CuC6H10O4N2·2H2O (P21): theory against experiment

Volume
- calculated, r²SCAN+rVV10: 8.14 Å³/atom
- expt.: 8.85 Å³/atom (296 K, diffraction)